At the DFT-PBEsol level, AgCo<sub>2</sub>NaO<sub>4</sub> (C2/m) shows a lowest optical phonon at the zone centre (negative if imaginary) of 49.69 cm⁻¹.
According to PBE+D3(BJ), In incorporated on the Sn sublattice in S<sub>3</sub>SeSnZr (P3m1) (1 in every 4 substituted) has a substitution energy of 0.65 eV.
According to EAM (force field), Cu (Fm-3m) has a volume of 11.8 Å³ per atom. Experimentally, it has a volume of 11.83 Å³/atom (diffraction).
According to DFT-PBE, TiVNb2O8 (C222) has a magnetic moment of 0.21 μB per atom.
At the PET-MAD-S 1.6 (machine-learned potential) level, B2 CuSc (Pm-3m) shows a bulk modulus of 83 GPa.
According to PBEsol+D3, a free-standing 2D crystal of Ga<sub>4</sub>S<sub>3</sub>Se (Cm) (1L) (remark: doubtful) has an ionization energy of 6.07 eV.
According to PBE+D3(BJ), Cr substituting for W (next to 4 S and 2 Se) in W2S3Se (C2/m) (1 in 8) (remark: doubtful) has a lattice constant a of 25.21 Å, a lattice constant b of 3.172 Å, a lattice constant c of 5.491 Å, a mean distance from the doped site to its 6 nearest neighbours of 2.370 Å and a change in volume per atom of -1.054 %.
At the DFT-PBE level, a neutral vacant Ti site in NaO<sub>6</sub>Si<sub>2</sub>Ti pyroxene (C2/c) (40 atoms per supercell, pure elements as reference) shows a formation energy of 3.04 eV.
According to DFT-r2SCAN, P substituting for S in zinc-blende ZnS (F-43m) (25% P) has a lattice constant a of 5.396 Å, a mean distance from the doped site to its 4 nearest neighbours of 2.317 Å and a change in volume per atom of 0.505 %.
According to DFT (LDA), In incorporated on the Ge sublattice in GeO<sub>4</sub>Zr (P4/nbm) (1 in every 4 substituted) has a theoretical widest gap near the Fermi level of 3.363 eV and a theoretical gap between filled and empty levels of 0.000 eV.
At the EAM (force field) level, CoFePt<sub>2</sub>(110) (Pmmm) (d<sub>slab</sub> = 6.5 Å) shows a surface energy of 2.45 J/m².
According to DFT-PBEsol, a neutral lattice vacancy in Si (I4<sub>1</sub>/amd) (-0.8% biaxial strain in the (001) plane, 32-atom supercell) has a mean outward shift of the defect site's first shell of neighbours of -0.342 Å and a largest shift of a host atom of 0.484 Å.
At the DFT-PBE level, a neutral H interstitial in Si3CO8 (C2) (24-atom cell, from the pure elements) (remark: doubtful: it includes the strain energy of another functional's geometry) shows a formation energy of 1.42 eV.
According to DFT-r2SCAN, a neutral vacant C site (site 1 of 2) in C<sub>3</sub>GePb<sub>4</sub> (P-4m2) (32 atoms per supercell, pure elements as reference) has a formation energy of -2.94 eV.
According to DFT-PBEsol, L10 FeNi (P4/mmm) has a magnetic moment of 1.62 μB per atom. Experiment gives Fe0.5Ni0.5 (alloy, Fm-3m) a saturation moment per atom of 1.65 μB (magnetisation).
At the HSEsol level, Te incorporated on the I sublattice in H<sub>3</sub>ISr<sub>2</sub> (P-3m1) (1 in every 4 substituted) (remark: doubtful) shows a net spin moment of the cell of 0.498 μB and a largest spin moment on one atom of 0.098 μB.
At the DFT-PBEsol level, a neutral Pt-on-Si antisite in GePd<sub>2</sub>Pt<sub>2</sub>Si (Pmmm) (cell size N<sub>atoms</sub> = 24) shows a density of states within about 0.4 eV of the Fermi level of 0.388 states/eV per atom.
According to MACE-MPA-0+D3(BJ) (machine-learned potential), a neutral H interstitial in S<sub>3</sub>SeTe<sub>2</sub>Zn<sub>6</sub> (Pmm2) (24 atoms per supercell, pure elements as reference) has a formation energy of 1.37 eV.
According to DFT-PBE, O incorporated on the N sublattice in a sheet of BN (1 in every 16 substituted) has a work function of 1.29 eV.
At the DFT-PBEsol level, MoSi<sub>6</sub>W<sub>2</sub>(100) (C2/m) (d<sub>slab</sub> = 15.7 Å) shows a mean distance to the nearest neighbour of 2.565 Å, a distance between the film's outermost nuclei of 14.20 Å and a shortest distance between two atoms of 2.515 Å.
At the DFT-PBEsol level, a neutral vacant O site (site 3 of 3) in a sheet of HfO<sub>3</sub>TeZr (cell size N<sub>atoms</sub> = 24) (remark: doubtful) shows an electron affinity of 4.15 eV.
According to vdW-DF-C09, Pd(110) (d<sub>slab</sub> = 21.9 Å) (remark: doubtful: it includes the strain energy of another functional's geometry) has a surface energy of 2.37 J/m². When Pd (fcc, Fm-3m) is measured, the mean surface energy is 2.1 J/m².
According to DFT-PBEsol, S incorporated on the N sublattice (next to 1 Ga and 3 In) in GaInN<sub>2</sub> (P3m1) ((0001) biaxial strain ε<sub>∥</sub> = +1% (ordered-cell indexing), 1 of 18 sublattice sites) has a substitution energy of 0.97 eV.
According to revTPSS, a neutral As-on-P antisite in As<sub>3</sub>Ga<sub>5</sub>P<sub>2</sub> (Cm) (30 atoms per supercell, pure elements as reference) (remark: doubtful: it includes the strain energy of another functional's geometry) has a formation energy of 0.13 eV.